DFT results

α-Si3N4 was studied in LDA, where its electron effective mass equals 0.69 m_0. When Si3N4 (amorphous) is measured, the electron mass is 0.5 m_e (film, approximate value).
PbCd5SeTe5 [P3m1] was studied in LDA, where its electron effective mass equals 0.24 m_0.
Within GGA-PBE, cubic LiZnN [P-43m, #215] is found to have an electron effective mass of 0.14 m_0.
Within GGA-PBE, tetragonal ordered Ga0.25Al0.75P0.5Sb0.5 [P-4m2, #115] (+1% biaxial strain in the (001) plane) is found to have an electron effective mass of 0.14 m_0.
Within GGA-PBEsol, orthorhombic CsPbBr2I [Amm2, #38] is found to have an electron effective mass of 0.26 m_0.
Within r²SCAN, hexagonal Zn4InScO7 [P63/mmc, #194] is found to have an electron effective mass of 0.25 m_0.
Within GGA-PBE, SrAl2ZrO6 [P4/mmm] is found to have an electron effective mass of 0.62 m_0.
Within r²SCAN, monoclinic In3Ga2AlN6 [Cm, #8] is found to have an electron effective mass of 0.13 m_0.
orthorhombic AlB3N4 [Imm2, #44] was studied in PBE+D3(BJ), where its electron effective mass equals 0.66 m_0.
Within rev-vdW-DF2, Sn2Ge2Se3Te [Pm] is found to have an electron effective mass of 0.29 m_0.
monoclinic ordered Ta0.5Nb0.5VO5 [Pm, #6] was studied in GLLB-SC (remark: doubtful), where its electron effective mass equals 1.87 m_0.
Within r²SCAN, hexagonal ordered YIn0.5Ga0.5O3 [P-6m2, #187] (+2% uniaxial strain along [11-20], other dimensions held) is found to have an electron effective mass of 0.40 m_0.
Within WC, orthorhombic Ba3HfTi2O9 [Pmm2, #25] (-0.8% biaxial strain in the (001) plane) is found to have an electron effective mass of 0.72 m_0.
Within revPBE, a sheet of SnSe (-2% biaxial strain in its plane) (remark: doubtful: the cell's symmetry or starting geometry may have kept it from a lower structure) is found to have an electron effective mass of 0.12 m_0.
monoclinic ordered Ba0.5Ca0.5SnO3 [Pm, #6] was studied in r²SCAN, where its electron effective mass equals 0.22 m_0.
rhombohedral ordered Rb0.8Li0.2F [R-3m, #166] was studied in GGA-PBEsol, where its electron effective mass equals 0.49 m_0.
Within PBEsol+D3(BJ), tetragonal LiCuO [I4/mmm, #139] is found to have an electron effective mass of 0.57 m_0.
Within LDA, tetragonal YNbO4 [P-4m2, #115] (remark: doubtful) is found to have an electron effective mass of 0.57 m_0.
sphalerite (ZnS) (+0.8% uniaxial strain along [001]) was studied in GGA-PBEsol, where its electron effective mass equals 0.17 m_0. As measured, unstrained ZnS (F-43m) has an electron mass of 0.2 m_e (infrared cyclotron resonance in pulsed fields).
monoclinic HfZrTiSiO8 [P2, #3] was studied in GGA-PBEsol, where its electron effective mass equals 1.02 m_0.
Within GGA-PBE, orthorhombic GeSc2SeTe3 [Imm2, #44] (+4.5% biaxial strain in the (100) plane, other dimensions held) is found to have an electron effective mass of 0.52 m_0.
Within LDA, Pb2TiSnO6 [P4/mmm] is found to have an electron effective mass of 0.28 m_0.
Within LDA, SnMgO2 [P4mm] (at 4 GPa) is found to have an electron effective mass of 0.43 m_0.
Within GGA-PBEsol, monoclinic Zn6Se3TeS2 [P2, #3] is found to have an electron effective mass of 0.09 m_0.
KLiSnN2 [P-4m2] was studied in GGA-PBE, where its electron effective mass equals 0.20 m_0.
Within GGA-PBEsol, monoclinic YInB2N4 [P2/m, #10] (remark: doubtful) is found to have an electron effective mass of 0.43 m_0.
YScIn2N4 [Cm] (+1.5% shear strain between [001] and [010]) was studied in r²SCAN, where its electron effective mass equals 0.18 m_0.
rutile-type CaBr2 [P42/mnm] (-1% uniaxial strain along [110]) was studied in GGA-PBEsol, where its electron effective mass equals 0.75 m_0.
Within GGA-PBEsol, orthorhombic LiMnO2 [Fddd, #70] (-1.5% biaxial strain in the (001) plane) (remark: doubtful) is found to have an electron effective mass of 1.73 m_0.
Within LDA, monoclinic NbS2Cl2 [C2/m, #12] (-1.6% uniaxial strain along [100]) (remark: doubtful) is found to have an electron effective mass of 0.71 m_0.
Within revPBE+D3(BJ), aktashite (Cu6Hg3As4S12) (+0.5% uniaxial strain along [0001]) is found to have an electron effective mass of 0.11 m_0.
YGaN2 [P-4m2] was studied in GGA-PBE, where its electron effective mass equals 0.22 m_0.